{"compound": "KB2O3F", "space_group": "P6_3, no. 173", "method": "PBE", "calculated E_g [eV]": 5.4}
{"compound": "LuY4Ag2Au3", "space_group": "R-3m, no. 166", "method": "r2SCAN", "calculated E_g [eV]": 0.0}
{"compound": "zircon (ZrSiO4)", "method": "r2SCAN+rVV10", "calculated E_g [eV]": 5.3, "experiment": "band gap = 6.5 eV (body-centred tetragonal, approximate experimental value)"}
{"compound": "NiPtTe2", "space_group": "R3m, no. 160", "method": "r2SCAN", "calculated E_g [eV]": 0.0}
{"compound": "Zn2NBr", "space_group": "I-42d", "method": "HSE06", "calculated E_g [eV]": 2.9, "experiment": "Zn2NBr (Pna21): band gap = 3.28 eV"}
{"compound": "KBa2GdO4", "space_group": "P-421c", "method": "r2SCAN+rVV10", "calculated E_g [eV]": 3.2}
{"compound": "BaSeO4", "space_group": "Pnma", "method": "r2SCANh", "calculated E_g [eV]": 6.0}
{"compound": "MgMoN2", "space_group": "P63/mmc", "method": "HSE06", "calculated E_g [eV]": 1.2}
{"compound": "K2P3", "space_group": "Fmmm", "method": "evGW0", "calculated E_g [eV]": 2.1}
{"compound": "FeNiPt2", "space_group": "I4/mmm, no. 139", "method": "r2SCAN", "calculated E_g [eV]": 0.0}
{"compound": "CsSrAs", "space_group": "P4/nmm, no. 129", "system": "start: HSE06", "method": "GW (G0W0@HSE06)", "calculated E_g [eV]": 2.3}
{"compound": "Tl3Cu3Ta2S8", "space_group": "C2", "method": "HSE06", "calculated E_g [eV]": 2.6}
{"compound": "elpasolite K2LiScF6", "space_group": "Fm-3m", "method": "r2SCAN0", "calculated E_g [eV]": 10.9}
{"compound": "Sr4CaSb4", "space_group": "Cmce, no. 64", "method": "HSE06", "calculated E_g [eV]": 0.5}
{"compound": "K3Li2Be6F17", "space_group": "R-3", "method": "HSE06", "calculated E_g [eV]": 8.5}
{"compound": "Cs2AgSbBr6 double perovskite", "method": "HSEsol", "calculated E_g [eV]": 1.4, "experiment": "band gap = 1.64 eV (double perovskite, indirect)"}
{"compound": "ThRhAsN", "space_group": "P4/nmm, no. 129", "method": "r2SCAN", "calculated E_g [eV]": 0.0}
{"compound": "LiGdW2O8", "space_group": "P2/c, no. 13", "method": "r2SCAN+U", "calculated E_g [eV]": 4.2}
{"compound": "Ba2GaSbO6", "space_group": "Fm-3m, no. 225", "method": "HSE06", "calculated E_g [eV]": 2.1}
{"compound": "NbI2Cl2", "space_group": "Immm, no. 71", "method": "r2SCAN+rVV10", "calculated E_g [eV]": 1.2}
{"compound": "EuGeO4H2", "space_group": "I-42d, no. 122", "method": "r2SCAN", "calculated E_g [eV]": 0.0}
{"compound": "HgRh2O4", "space_group": "Fd-3m, no. 227", "method": "HSE06", "calculated E_g [eV]": 2.1}
{"compound": "FeCl3", "space_group": "R-3c, no. 167", "method": "r2SCAN+U", "calculated E_g [eV]": 1.9}
{"compound": "Li4Se3S", "space_group": "Pmn2_1, no. 31", "method": "HSE06", "calculated E_g [eV]": 2.4}
{"compound": "Pb2CdWO6", "space_group": "Cm, no. 8", "method": "HSE06", "calculated E_g [eV]": 3.6}
{"compound": "Na2RaSiO4", "space_group": "I-42m", "method": "PBEsol", "calculated E_g [eV]": 3.6}
{"compound": "BaThTeO6", "space_group": "P-6c2, no. 188", "method": "HSE06", "calculated E_g [eV]": 4.1}
{"compound": "cubic perovskite BaZrO3", "method": "DD-r2SCANH with spin-orbit coupling", "calculated E_g [eV]": 5.6, "experiment": "band gap = 5.0 eV (perovskite, powder, optical spectroscopy)"}
{"compound": "CsCaThCl7", "space_group": "Cmcm, no. 63", "method": "r2SCAN+rVV10", "calculated E_g [eV]": 3.9}
{"compound": "Na3ScI6", "space_group": "P-31c, no. 163", "method": "HSE06", "calculated E_g [eV]": 3.6}
{"compound": "TlAuF6", "space_group": "R-3m, no. 166", "method": "r2SCAN", "calculated E_g [eV]": 1.5}
{"compound": "Ba3P14", "space_group": "P-1", "method": "HSE06", "calculated E_g [eV]": 2.1}